First-principles data

C15 Fe₂Y
functional: DFT-PBE
largest atomic moment: 1.95 μB
magnetisation: 0.77 T
size of the spin polarisation at Fermi level: 1 %
lead of parallel spins over the best other order: 85 meV per magnetic atom
measured: ordered moment = 1.77 μB (cubic, for Fe, from net magnetization and neutron Y moment), saturation moment per atom = 0.967 μB (cubic, magnetization)

K2C2O5 in C2
functional: r2SCANh
theoretical least direct gap: 6.62 eV
density: 2.36 g/cm³

Ag₂B₄O₇ in P-6, No. 174
functional: r2SCAN+rVV10
formation energy: -2.01 eV per atom

MgIn3 in I4/mmm
functional: DFT-PBE
theoretical band gap: 0.00 eV

Cu₄Pt₄Pd₃ in R-3m, No. 166
functional: DFT-r2SCAN
density: 14.62 g/cm³
cohesive energy: 4.71 eV/atom
states at Fermi level: 0.731 per eV per atom

TaMgBO₅ in C2/c, No. 15
functional: DFT-PBE
density: 5.79 g/cm³
cohesive energy: 6.56 eV/atom

PtNiHf₂ in Amm2, No. 38
functional: DFT-r2SCAN
magnetic moment: 0.00 μB per atom

FeHf(BO3)2 in R-3
functional: DFT-PBE
magnetic moment: 0.00 μB per atom

skutterudite IrSb₃
functional: DFT-r2SCAN
formation energy: -0.40 eV per atom
measured: formation enthalpy = -182 kJ/mol (powder, high-temperature direct synthesis calorimetry)

NaYI2F2 in Pmma
functional: HSE06+D3
magnetic moment: 0.00 μB per atom

Li₃Zn₂H₁₃B₂ in C2, No. 5
functional: DFT-PBE
formation energy: -0.17 eV per atom

LuZn2 in Imma
functional: DFT-r2SCAN
volume: 18.5 Å³ per atom

FeZr₂H₅ in I4cm, No. 108
functional: DFT-r2SCAN
largest atomic moment: 1.27 μB
magnetisation: 0.00 T
size of the spin polarisation at Fermi level: 0.0 %

UPS in Pmma, No. 51
functional: DFT-r2SCAN
remark: the magnetic order is undecided
largest atomic moment: 2.35 μB
magnetisation: 0.50 T
size of the spin polarisation at Fermi level: 74 %
lead of parallel spins over the best other order: 2 meV per magnetic atom
measured: UPS (P4/nmm): saturation moment per atom = 0.3433 μB (single crystal, 20 K, vibrating-sample magnetometry); UPS (ZrSiS type, P4/nmm): ordered moment = 1.6 μB (for U)

La₅Ge₃C in P6₃/mcm, No. 193
functional: DFT-r2SCAN
magnetic moment: 0.00 μB per atom

perovskite KMgF3 in Pm-3m
functional: DFT-r2SCAN
density: 3.17 g/cm³
energy above competing phases: -32 meV/atom
cohesive energy: 4.62 eV/atom
measured: density = 3.151 g/cm³ (perovskite, single crystal, 298 K, bulk density)